Computed values

At the linear response in PBEsol level, AlB2 (space group P6/mmm) shows an electron-phonon coupling constant λ of 0.43. According to hybrid DFT (HSE06), KCu2VO4 (space group Pmn2_1) has a calculated Eg (direct) of 3.18 eV and a density ρ of 3.17 g/cc. At the DFT (r2SCAN) level, KSr2Ta3O9 (space group P-3m1) shows a density ρ of 7.69 g/cc, an energy above the convex hull of competing phases of 18 meV per atom, a cohesive energy (E_coh) of 6.67 eV atom⁻¹ and a DOS(EF) of 0.19 per eV per atom. According to r²SCAN+rVV10, (PH4)Cl·3HF (space group R3) has a shear modulus of 3 GPa and a Young modulus of 8 GPa. According to hybrid DFT (HSE06), CaO (space group Cmmm) has an atomic volume of 15 Å^3/atom. In the lab, CaO (Fm-3m) shows a volume of 13.95 Å³/atom (298 K, diffraction). At the r²SCAN+rVV10 level, the Te3Se3 (13-1) surface (space group Cm) shows a specific surface energy of 0.1 J/m^2. At the r²SCAN+rVV10 level, the KFeAlH6 (010) surface (space group C2/m) (without spin polarization) shows a specific surface energy of 0.2 J/m^2. At the DFT (r2SCAN) level, Ta7Fe17Ga8 (space group I4mm) shows a total magnetic moment per atom of 0.1 μB per atom. At the isotropic Eliashberg theory in r²SCAN level, TiNb2C3 (space group Immm) shows a Tc obtained from the isotropic Eliashberg equations with the r²SCAN functional of 7.4 K. According to DFT (r2SCAN), Na2Cd3Si3O10 (space group C2/c) has an enthalpy of formation of -2.3 eV atom⁻¹. According to hybrid DFT (HSE06), CaSi10C10 (space group P3m1) (without spin polarization) has an enthalpy of formation of -0.2 eV atom⁻¹. At the r²SCAN+rVV10 level, Y3Sn2SbTe8 (space group C2/m) shows an enthalpy of formation of -1.0 eV atom⁻¹. According to DFT (r2SCAN), CoRuN2 (space group I-42d) has an enthalpy of formation of 0.1 eV atom⁻¹. At the a fit to the RPA's screening (on r²SCAN's bands) level, GeS2 (space group C2/c) shows an inverse screening radius of 1.21 Å⁻¹. According to r²SCAN+rVV10, Cu2TiSe3 (space group C222) has a density ρ of 5.29 g/cc, an energy above the convex hull of competing phases of 40 meV per atom and a cohesive energy (E_coh) of 4.27 eV atom⁻¹. According to DFT (r2SCAN), the AgScO2 (210) surface (space group Pna2_1) (remark: perhaps lowered by a distortion) has a specific surface energy of 1.0 J/m^2. At the DFT (r2SCAN) level, Sr2YN2 (space group P-3m1) (spin-orbit: if heavy) shows a smallest principal value of the phonon-limited resistivity tensor at room temperature of 4.14 μΩ·cm, a ratio of the resistivity along the least conductive direction to that along the most conductive of 146.37, a phonon contribution to the resistivity at 77 K from Ziman's formula with the r2SCAN functional and any spin-orbit coupling (SOC) correction of 0.70 μΩ·cm, a temperature coefficient of the phonon-limited resistivity at room temperature (r2SCAN, with any spin-orbit correction) of 0.405 % per K, an electron Drude lifetime τD at room temperature from r2SCAN, with spin–orbit correction if any of 152.0 fs and an unscreened free-carrier plasma energy (r2SCAN meta-GGA, any SOC correction included) of 2.28 eV. According to DFT (r2SCAN), the CaPb5 (112) surface (space group P4/mmm) has a specific surface energy of 0.4 J/m^2. At the hybrid DFT (HSE06) level, ZnGaSnAs3 (space group P21) shows a calculated Eg (direct) of 0.81 eV. According to r²SCAN+rVV10, Cs4TeI2 (space group I4/mmm) has an atomic volume of 52 Å^3/atom. According to DFT (r2SCAN), SmOs4B4 (space group P4_2/n) has an atomic volume of 13 Å^3/atom. At the derived from AMSET without the carriers' screening of phonons (r²SCAN's bands fitted to HSE06's, with spin-orbit coupling), and from the phonons' Boltzmann equation (r²SCAN) level, MgGa2SiAs4 (space group I-42m) shows a peak p-type ZT at 600 K with the lattice thermal conductivity scaled from 300 K of 0.15. According to DFT (r2SCAN), TiSnO3 (space group P-31c) has an atomic volume of 16 Å^3/atom. At the DFT (r2SCAN) level, NiCu5Be7 (space group R3m) shows a total magnetic moment per atom of 0.0 μB per atom.